According to HSE06 hybrid DFT, TiHfSi in P-62m has a calculated band gap of 0.00 eV.

At the HSE06 hybrid DFT level, ordered Mg0.4Hg0.2Zn0.4Te in R3m (+4.5% shear deformation between [0001] and [11-20]) shows a calculated band gap of 1.42 eV.

At the HISS level, LiRbTeCl6 in P312 shows a calculated band gap of 4.27 eV.

According to BLYP, Si5Ge in P3m1 has a calculated band gap of 0.76 eV.

At the HISS level, Al3Ni4Nb2Ge3 in I4/mmm (external pressure of 10 GPa) shows a calculated band gap of 0.00 eV.

According to DFT (PBEsol), anti-CdI2-type Ti2O (-2% [1-100] uniaxial strain) has a calculated band gap of 0.00 eV.

At the r2SCAN meta-GGA level, ZnIr2Se4 in Fd-3m shows a calculated band gap of 0.90 eV.

According to evGW@r2SCAN, ScAl2CNO in R-3m has a calculated band gap of 1.74 eV.

When InSe (R3m) is measured, the band gap is 1.26 eV (γ, single crystal, 300 K, direct). According to HSE06+D3(BJ), γ-InSe in R3m has a calculated band gap of 1.15 eV.

At the r2SCAN meta-GGA level, antifluorite Mg2C shows a calculated band gap of 1.11 eV.

Experiment gives GeO2 (rutile, P42/mnm) a band gap of 4.68 eV (10 K, optical absorption). According to HSE06 hybrid DFT, GeO2 in I41/amd has a calculated band gap of 4.44 eV.

According to r2SCAN meta-GGA, Sc6O in P-31m has a calculated band gap of 0.00 eV.

At the SOGGA11-X level, PdSrF6 in R-3m shows a calculated band gap of 6.79 eV.

At the r2SCAN+SOC level, Hg2MgSSe2 in P3m1 shows a calculated band gap of 0.00 eV.

According to DFT (PBEsol), NaLiAg2Sr2S4 in Cm has a calculated band gap of 1.45 eV.

As measured, Cu3N (Pm-3m) has an optical gap of 1.92 eV (anti-ReO3, UV-vis absorption). According to HSE06 hybrid DFT, anti-ReO3 Cu3N has a calculated band gap of 0.97 eV.

At the HSE06 hybrid DFT level, AlIn2P2As in I-4m2 (biaxial ε∥ = -0.8%, (001) plane) shows a calculated band gap of 1.74 eV.

At the HSE06 hybrid DFT level, ordered In0.25Al0.5Ga0.25As0.5Sb0.5 in Pm (biaxial ε∥ = +0.75%, (010) plane) shows a calculated band gap of 0.68 eV.

At the HSE06 hybrid DFT level, ordered Mg0.75Zn0.25O in P4/nmm (-2.25% biaxial strain in (001), no Poisson relaxation) shows a calculated band gap of 4.66 eV.

In the lab, unstrained IrV3 (A15, Pm-3n) shows a band gap of 0 eV (a metal, no gap). At the BEEF-vdW level, A15 IrV3 (-1.5% [001] uniaxial strain) shows a calculated band gap of 0.00 eV.

According to HISS, Al6Os2FeTi2Hf in Imm2 has a calculated band gap of 0.75 eV.

At the M05 level, Pb4ZnTeSe4 in I4/m shows a calculated band gap of 1.31 eV.

According to r2SCAN meta-GGA, Ni6ScP4 in P-6m2 has a calculated band gap of 0.00 eV.

In the lab, Sn2Au (Pbca) shows a band gap of 0 eV (a metal, no gap). According to HISS, Sn2Au in Fm-3m has a calculated band gap of 0.00 eV.